{"compound": "monoclinic TiCaBaF7", "space_group": "P21/c, monoclinic", "method": "HSE06", "maximum magnitude of the atomic-sphere moment μ(Ti) [μB]": 0.70}
{"compound": "rhombohedral MnCo2RbBr8", "space_group": "R-3, rhombohedral", "method": "HSE06", "maximum magnitude of the atomic-sphere moment μ(Mn) [μB]": 4.34, "maximum magnitude of the atomic-sphere moment μ(Co) [μB]": 2.62, "maximum magnitude of the atomic-sphere moment μ(Br) [μB]": 0.14}
{"compound": "monoclinic K2Co(C2O4)2·6H2O", "space_group": "P21/c, monoclinic", "method": "HSE06", "maximum magnitude of the atomic-sphere moment μ(Co) [μB]": 2.64}
{"compound": "trigonal MoMnTlF6", "space_group": "P-31c, trigonal", "method": "HSE06", "maximum magnitude of the atomic-sphere moment μ(Mn) [μB]": 4.30, "maximum magnitude of the atomic-sphere moment μ(Mo) [μB]": 1.77}
{"compound": "TlAgCu2F8", "space_group": "I422", "method": "HSE06", "maximum magnitude of the atomic-sphere moment μ(Cu) [μB]": 0.81}
{"compound": "tetragonal Mo2CeLaO8", "space_group": "I-4, tetragonal", "method": "HSE06", "maximum magnitude of the atomic-sphere moment μ(Ce) [μB]": 0.96, "maximum magnitude of the atomic-sphere moment μ(Mo) [μB]": 0.46}
{"compound": "tetragonal CrAcSrO4", "space_group": "I4mm, tetragonal", "method": "HSE06", "maximum magnitude of the atomic-sphere moment μ(Cr) [μB]": 2.39}
{"compound": "Pb(VO)2(PO4)2", "space_group": "P21/c", "method": "HSE06", "maximum magnitude of the atomic-sphere moment μ(V) [μB]": 0.72}
{"compound": "triclinic C10H24CuN4O14", "space_group": "P-1, triclinic", "method": "HSE06", "maximum magnitude of the atomic-sphere moment μ(Cu) [μB]": 0.78}
{"compound": "monoclinic ordered Cs0.5Li0.5FeCl4", "space_group": "C2/m, monoclinic", "method": "HSE06", "maximum magnitude of the atomic-sphere moment μ(Fe) [μB]": 3.94, "maximum magnitude of the atomic-sphere moment μ(Cl) [μB]": 0.15}
{"compound": "monoclinic VI3", "space_group": "C2/c, monoclinic", "method": "HSE06", "maximum magnitude of the atomic-sphere moment μ(V) [μB]": 1.93}
{"compound": "orthorhombic CoF2", "space_group": "Pnma, orthorhombic", "method": "HSE06", "maximum magnitude of the atomic-sphere moment μ(Co) [μB]": 2.65, "expt.": "CoF2 (P42/mnm): ordered moment 2.57 μB (for Co, at a low temperature)"}